Task: estimate the DFT-r2SCAN result for FeNi2P2 (P3m1, No. 156).
Answer: cell volume per atom 11.9 Å³ per atom

Task: estimate the DFT-r2SCAN result for Sb2O5 (C2/c).
Answer: cell volume per atom 11.5 Å³ per atom
When it is measured, the volume is 11.37 Å³/atom (diffraction).

Q: What does DFT-r2SCAN give for Rb2UO2Cl4 (C2/m, No. 12)?
A: The cell volume per atom is 26.9 Å³ per atom.

Q: What does DFT-r2SCAN give for YFeC (P42/mmc, No. 131)?
A: The cell volume per atom is 16.0 Å³ per atom.

Q: What does r2SCAN+rVV10 give for Sr2PbSe2S (Imm2, No. 44)?
A: The cell volume per atom is 29.1 Å³ per atom.

Task: estimate the DFT-r2SCAN result for GaCr3S6 (R3, No. 146).
Answer: cell volume per atom 17.4 Å³ per atom

Task: estimate the DFT-PBEsol result for KNa(N3)2 (P4/mcc, No. 124).
Answer: cell volume per atom 14.3 Å³ per atom

Q: What does DFT-r2SCAN give for K3AgW2O8 (C2/c, No. 15)?
A: The cell volume per atom is 17.2 Å³ per atom.

Q: What does DFT-r2SCAN give for TiRu3C (Pm-3m, No. 221)?
A: The cell volume per atom is 12.8 Å³ per atom.

Task: estimate the DFT-PBEsol result for Na2PtH2 (I4/mmm).
Answer: cell volume per atom 14.0 Å³ per atom

Q: What does DFT-r2SCAN give for La2RuCuI (R3m, No. 160)?
A: The cell volume per atom is 27.9 Å³ per atom.

Task: estimate the DFT-r2SCAN result for Rb3V3O6(BO3)2 (P31m, No. 157).
Answer: cell volume per atom 13.6 Å³ per atom

Q: What does DFT-r2SCAN give for CsBF4 (I41/amd, No. 141)?
A: The cell volume per atom is 17.0 Å³ per atom.
Experiment gives CsBF4 (Pnma) a volume of 18.12 Å³/atom (diffraction).

Q: What does DFT-r2SCAN give for Li2BeH4 (Pmn21) (no spin)?
A: The cell volume per atom is 9.3 Å³ per atom.
In the lab, Li2BeH4 (P21/c) shows a volume of 8.76 Å³/atom (293 K, diffraction).

Task: estimate the DFT-PBE result for Cs2As2N (Fmmm, No. 69).
Answer: cell volume per atom 36.4 Å³ per atom

Q: What does DFT-r2SCAN give for Zr2TiMoGe2 (Immm, No. 71)?
A: The cell volume per atom is 17.7 Å³ per atom.